Calculated properties

GGA-PBEsol run on Hg₅Mg₂S₇ (R3m), shear strain of +3% between the [0001] and [1-100] directions (remark: without LO-TO splitting) finished: highest zone-center phonon = 357 cm-1
GGA-PBEsol run on weberite-type La₃O₇Ta, [100] axis strained uniaxially by +1% finished: energy relative to the unstrained cell = 0.803 meV/atom, uniaxial stress, positive in tension = 1.769 GPa
PET-OMat-S (machine-learned potential) run on BeCd₄MgS₂Se₄ (Cm) finished: bulk modulus = 50 GPa
HSE run on Nb₅Ni (P4/mmm) finished: density of states within about 0.2 eV of the Fermi level = 0.877 states/eV per atom, shear modulus (Hill average) = 27.71 GPa, Young's modulus (Hill average) = 79.22 GPa, elastic constant C11 = 243.5 GPa, elastic constant C12 = 186.2 GPa, elastic constant C13 = 140.4 GPa
GGA-PBEsol run on ScZrRu2 (Fm-3m) finished: volume = 16.4 Å³/atom
r²SCAN run on MgPbSe₂ (Pmn2₁) finished: hole mass (harmonic mean over directions) = 0.497 m_e
r²SCAN run on CdHgSe₂ (Cm) (remark: without LO-TO splitting) finished: highest zone-center phonon = 181 cm-1
GGA-PBEsol run on As₂O₆Ra (P-31m) finished: bulk modulus = 112 GPa
LDA run on MgPb₃S₅Sn (R3m), [0001] axis strained uniaxially by -3.6% finished: volume = 22.6 Å³/atom
GGA-PBEsol run on scheelite-type BaWO4 (I41/a) (remark: without LO-TO splitting) finished: highest zone-center phonon = 920 cm-1 [experimental value: highest zone-centre phonon = 924 cm⁻¹ (scheelite, tetragonal, powder, Raman)]
BEEF-vdW run on Al₄NiZn₃ (P4/mmm) finished: formation energy = -0.12 eV/atom
PET-OMAD-S+D3(BJ) (machine-learned potential) run on HgMgSe₄Zn₂ (P-4m2) finished: lowest optical phonon at the zone centre (negative if imaginary) = 27.56 cm⁻¹
AM05 run on Au₅Cr (Cmmm), keeping the WAu₅ lattice finished: calculated band gap = 0.00 eV
HSE12s run on Al₂C₄TaTi₅ (P3m1) finished: calculated band gap = 0.00 eV
Stillinger-Weber (force field) run on CdSe₃TeZn₃ (Pmm2), [010] axis strained uniaxially by +1.2% finished: energy relative to the unstrained cell = 1.002 meV/atom, uniaxial stress, positive in tension = 1.044 GPa
HSE run on Mg8SeTe7 (P3m1) (remark: without LO-TO splitting) finished: highest zone-center phonon = 309 cm-1
LDA run on 8H-SZn, external pressure of 12 GPa finished: volume = 16.8 Å³/atom [experimental value: SZn (8-layer polytype, P63mc) at ambient pressure: volume = 19.71 Å³/atom (diffraction)]
DD-RSH-CAM+SOC run on Bi₄SSe₃Te₂ (R3m) finished: calculated band gap = 0.20 eV
DSH run on 3R-WS2 (R3m) finished: calculated smallest direct gap = 2.406 eV [experimental value: smallest direct gap = 2.06 eV (3R, 77 K, A exciton transition energy, exciton binding not added)]
PBE0 run on KZn2BO3Cl2 (R32), -0.75% biaxial strain in the (0001) plane (remark: without LO-TO splitting) finished: highest zone-center phonon = 1298 cm-1
GGA-PBEsol run on Al₂GaZr (P4/mmm), keeping the ZrZn₂Ga lattice finished: resistivity from phonons at 300 K (in the basal plane) = 11.07 μΩ cm, resistivity from phonons at 300 K (along c) = 9.803 μΩ cm, electron-phonon coupling constant λ = 0.452, electrons' mean free path at 300 K = 8.916 nm
PBEsol+U+D3(BJ)-ATM run on Cu₂LuO₂S₂Sc (P4mm) finished: lowest optical phonon at the zone centre (negative if imaginary) = 54.11 cm⁻¹, mean electronic relative permittivity = 7.541, long-wavelength refractive index (mean over directions) = 2.746
B3PW91 run on AsCa₂H (P-3m1) finished: volume = 25.9 Å³/atom
GGA-PBEsol run on Al₅Ta₃ (Cmmm) finished: formation energy = -0.22 eV/atom
rMGGAC run on Ga5P4As (Imm2), on the lattice of Al5P4As finished: calculated band gap = 2.13 eV [experimental value: unstrained GaP0.8As0.2 (alloy, F-43m): band gap = 2.06 eV (polycrystal, indirect, photovoltaic and luminescence)]
r²SCAN run on Cu₃Ti (Pm-3m) (remark: without LO-TO splitting) finished: highest zone-center phonon = 243 cm-1
HSE run on GeO₈SiSr₄ (F222), shear strain of +1.5% between the [100] and [001] directions finished: calculated smallest direct gap = 5.483 eV, energy relative to the unstrained cell = 0.346 meV/atom, shear stress = 0.473 GPa
B1WC run on Be₃S₅SeZn₃ (P3m1), biaxially strained by +2% in the (0001) plane finished: calculated band gap = 3.30 eV
GGA-PBEsol run on AlAuN₂Zr₄ (P-6m2) finished: volume = 16.1 Å³/atom
GGA-PBEsol run on HgPb₂S₄Zn (P3m1), keeping the Cd₂HgZnS₄ lattice finished: lowest optical phonon at the zone centre (negative if imaginary) = -48.03 cm⁻¹
MGGAC run on Mo₃S₄SeTe (Cm) (remark: doubtful) finished: electron effective mass = 0.84 m_e
GGA-PBEsol run on PdAgZn (I4mm) finished: bulk modulus = 140 GPa